Simulation summary

scandium titanium manganese carbide (Sc3Ti12MnC16) (space group #229), double counting: fixed, bands: pbesol, kelvin: 600 / PBEsol+DMFT at 600 K with a fixed double counting / magnetic-ion contribution to the states at the poorer edge of the DMFT gap (0 if there is no gap or a wide band sets it) 0.00 %
TiCN2 (space group #13) / r2SCAN / enthalpy of formation -0.55 eV atom⁻¹
ClF (chlorine monofluoride) (space group #36) / rev-vdW-DF2 / net spin moment 0.00 μB/atom
strontium technetium oxide (Sr7Tc9O27) (space group #162), double counting: following, bands: pbesol, kelvin: 600 / PBEsol+DMFT at 600 K, paramagnetic / Eg (DMFT, paramagnetic) 0.0 eV / long-time μ_loc (DMFT) 1.88 Bohr magnetons / instantaneous local moment (DFT+DMFT) 2.38 Bohr magnetons
FeNb2O7 (space group P2/c) / r2SCAN+U+rVV10 / net spin moment 0.00 μB/atom
copper molybdenum fluoride (CuMo2F8) (space group #10) / r2SCAN+U / maximum local moment m_max 1.72 Bohr magnetons / μ0M 0.37 T
Ga2SiO5 (space group #58) / r2SCAN / net spin moment 0.00 μB/atom
KSrTaTcO6 (space group Cmmm) / HSE06 / computed direct gap Eg^dir 3.01 eV
copper titanium sulfide (Cu4Ti3S6) (space group #11), (10-2)-oriented surface / r2SCAN / surface energy per unit area 0.47 J/m^2
lithium nickel manganese oxide (Li2Ni5MnO8) (space group #71), element: Li / r2SCAN+U / computed bandgap after full lithium extraction 1.23 eV
InS (indium monosulfide) (space group #166) / r2SCAN+rVV10 / volume 23.4 Å³ per atom [observed: InS (Pnnm): volume = 23.29 Å³/atom (diffraction)]
Ta11Au2C9 (space group R3m) / r2SCAN / bulk modulus 280 GPa
Mo3Mn2Ru4Zn2Al (space group #139) / r2SCAN / volume 14.0 Å³ per atom
intermetallic Sr2MgHgSn2 (space group #156) / r2SCAN+rVV10 / shear modulus μ 29 GPa / Young's modulus 70 GPa
(BF3)(PF3) (space group #4) / r2SCAN+rVV10 / volume 14.3 Å³ per atom
CoP2 (cobalt diphosphide) (space group #14) / r2SCAN / enthalpy of formation -0.51 eV atom⁻¹